First-principles data

crystal; space group; system; functional; remark; highest zone-center phonon frequency [cm⁻¹]; experiment
BN (boron nitride); Fmm2, no. 42; +2.4% biaxial strain in the (010) plane, other dimensions held; GFN1-xTB (tight binding); without LO-TO splitting; 1118; unstrained BN (hexagonal, P63/mmc): highest zone-centre phonon 1370 cm⁻¹ (Lorentz oscillator parameters from literature infrared data)